- zirconium niobium titanium oxide (ZrNbTi2O8) (#21), +1.6% biaxial strain in the (010) plane: LDA (remark: doubtful: the average over energy may be far from the value at the Fermi level itself, and can even change the other way) DOS within ~0.4 eV of E_F 0.355 states/eV per atom
- SrCa3Fe2O6 (Cm): r2SCAN magnetization M 0.0 μ_B/atom
- WMoS4, sheet, +1.6% uniaxial strain along a shortest lattice vector: revPBE EA 4.2 eV
- Ba7CaHf8O24 (Pm-3m): PBE mass density 7.893 g/cm³, average distance from each atom to its closest neighbor 2.269 Å, cell parameter a 8.396 Å, average Hf-site bond length (6 nearest neighbors) 2.099 Å
- hafnium tantalum titanium oxide (HfTaTi2O8) (#47), -1% biaxial strain in the (001) plane: r2SCAN V/N 11 Å³ per atom
- Cs2ClBr (P4/mmm), -1.5% biaxial strain in the (001) plane: r2SCAN V/N 37 Å³ per atom
- alpha-quartz silicon dioxide (#154), +2% biaxial strain in the (0001) plane: PBEsol (0001) out-of-plane strain -0.256 %
- selenium disulfide (#5), +2% biaxial strain in the (010) plane: PET-MAD-S 1.6+D3(BJ) (machine-learned potential) (remark: doubtful: it relaxed to a cell whose proportions differ from the given one's by over 8%) energy relative to the unstrained structure 4.075 meV atom⁻¹, mean biaxial stress (tension positive) 1.106 GPa
- bismuth(III) selenide, 2D form, +1.6% biaxial strain in its plane: MACE-MPA-0 (machine-learned potential) energy relative to the unstrained structure 2.222 meV atom⁻¹, avg. in-plane σ_2D (tension > 0) 0.471 N/m
- barium tin oxide (Ba3SnO4), 2D form: LAK (remark: doubtful) EA 3.3 eV
- HfZrS2Se2, 2D form, -1% biaxial strain in its plane: PBE energy relative to the unstrained structure 2.245 meV atom⁻¹, avg. in-plane σ_2D (tension > 0) -0.896 N/m
- indium selenide (In6Se7) (#11), +0.8% uniaxial strain along [010]: PBEsol V/N 25 Å³ per atom [lab value: unstrained In6Se7 (P21): volume = 25.55 Å³/atom (diffraction)]
- L12 Fe3Ni (Pm-3m), +0.5% uniaxial strain along [001]: PBE magnetization M 1.7 μ_B/atom
- Ti-Co-Mo-Al compound TiCoMoAl (#216): LDA (VWN) (remark: doubtful) average v_F 2.201 10⁵ m/s
- bismuth sulfide bromide, 2D form: PBEsol conduction-band effective mass 0.14 m_e
- fluorite-type PtAl2 (Fm-3m), -1% biaxial strain in the (001) plane: rVV10 DOS within ~0.2 eV of E_F 0.393 states/eV per atom, average v_F 9.838 10⁵ m/s